Simulation summary

| compound | symmetry | method | pressure derivative of the highest mode frequency [cm-1/GPa] | Grüneisen parameter of the highest-frequency mode | minimum mode Grüneisen parameter for frequencies at or above 50 cm-1 | bulk modulus [GPa] | expt. |
|---|---|---|---|---|---|---|---|
| rhombohedral HgInAsSe | R3m, rhombohedral | r²SCAN+rVV10 | 5.8 | 1.48 | 1.1 | 56 | - |
| ZrB12 | Fm-3m | DFT (r2SCAN) | 5.5 | 1.21 | -0.43 | 239 | bulk modulus = 234 GPa (from elastic constants measured at low temperature) |
| orthorhombic Co-Ru compound CoRu | Pmma, orthorhombic | DFT (r2SCAN) | 2.3 | 2.22 | 1.8 | 249 | - |
| tetragonal Ag2ZnGeTe4 | I-4, tetragonal | r²SCAN+rVV10 | 5.4 | 1.22 | -0.5 | 49 | - |
| FeAlO(PO4) | P21/c | r²SCAN+U | 2.9 | 0.22 | -3.6 | 90 | - |
| tetragonal PrAu2Si2 (praseodymium gold silicide) | I4/mmm, tetragonal | DFT (r2SCAN) | 7.3 | 2.04 | 1.76 | 120 | - |
| hexagonal Ho-Pt-In compound HoPt2In | P63/mmc, hexagonal | DFT (r2SCAN) | 2.9 | 2.23 | 1.2 | 137 | - |
| hexagonal Zr3GaC2 (zirconium gallium carbide) | P63/mmc, hexagonal | DFT (r2SCAN) | 4.0 | 1.04 | 0.98 | 154 | - |
| triclinic VBr3 (vanadium bromide) | P-1, triclinic | r²SCAN+U+rVV10 | 1.4 | 0.08 | 0.08 | 17 | - |
| CrZrTaO6 | P42nm | r²SCAN+U | 4.6 | 1.23 | -6.4 | 222 | - |
| TiRh | P4/mmm | DFT (r2SCAN) | 2.8 | 2.91 | 2.66 | 205 | - |
| LiNbO3-type FeScO3 | - | r²SCAN+U | 4.3 | 1.29 | 0.76 | 193 | - |
| TbAl | Pbcm | DFT (r2SCAN) | 8.0 | 1.57 | 0.6 | 67 | - |
| orthorhombic NiSi2 (nickel silicide) | Cmce, orthorhombic | DFT (r2SCAN) | 4.0 | 1.56 | 1.0 | 163 | - |
| C2H6KN4O4P | Fdd2 | r²SCAN+rVV10 | 1.2 | 0.01 | -0.28 | 32 | - |
| orthorhombic SrCeO3 | - | DFT (r2SCAN) | 5.6 | 1.04 | -0.6 | 123 | bulk modulus = 110.1 GPa (orthorhombic perovskite (Pbnm), powder, equation of state) |
| orthorhombic NiSeO4 | Cmcm, orthorhombic | r²SCAN+U | 2.8 | 0.23 | 0.16 | 78 | - |
| ThCr2Si2-type SrRh2As2 | - | DFT (r2SCAN) | 3.5 | 1.17 | 0.65 | 82 | - |
| chalcopyrite ZnSnN2 | - | DFT (r2SCAN) | 5.0 | 1.13 | -0.1 | 152 | - |
| orthorhombic BaCuTe2O7 | Ama2, orthorhombic | DFT (r2SCAN) | 4.8 | 0.49 | 0.2 | 80 | - |
| CsAuO | I4/mmm | r²SCAN+rVV10 | 5.7 | 0.31 | 0.0 | 30 | - |
| hexagonal Zr5Pb3O (zirconium lead oxide) | P63/mcm, hexagonal | DFT (r2SCAN) | 6.8 | 2.40 | 1.2 | 118 | - |
| calcite-type FeBO3 | - | r²SCAN+U | 4.2 | 0.66 | -0.19 | 190 | bulk modulus = 200.1 GPa (rhombohedral calcite-type, low-pressure high-spin, single crystal, 298 K, single-crystal XRD) |
| monoclinic Sr2In2O5 (strontium indium oxide) | C2/m, monoclinic | DFT (r2SCAN) | 6.8 | 1.47 | 0.14 | 124 | - |
| hexagonal HfRuGe (hafnium ruthenium germanide) | P-62m, hexagonal | DFT (r2SCAN) | 2.8 | 1.99 | 1.22 | 202 | - |
| cubic ordered Mg0.25Hg0.75S | P-43m, cubic | r²SCAN+rVV10 | 10.8 | 1.96 | 1.37 | 62 | - |
| cubic ordered Ga0.25Al0.75As | P-43m, cubic | DFT (r2SCAN) | 5.2 | 1.03 | -1.2 | 75 | - |
| orthorhombic FePO4 | Cmcm, orthorhombic | r²SCAN+U | 4.9 | 0.44 | 0.12 | 104 | bulk modulus = 104 GPa (high-pressure neutron powder diffraction) |
| ε-Bi2O3 | - | DFT (r2SCAN) | 0.6 | 0.02 | -0.22 | 22 | Bi2O3 (alpha, monoclinic, P21/c): bulk modulus = 85.4 GPa (powder, 300 K, high-pressure synchrotron XRD) |
| Al2TeSe2 | I41md | r²SCAN+rVV10 | 6.8 | 0.44 | -1.3 | 28 | - |
| L12 Zr3Al | - | DFT (r2SCAN) | 4.4 | 1.82 | 0.98 | 102 | - |
| hexagonal ordered Hf0.5Zr0.5N | P63/mmc, hexagonal | DFT (r2SCAN) | 3.2 | 1.42 | 1.4 | 262 | - |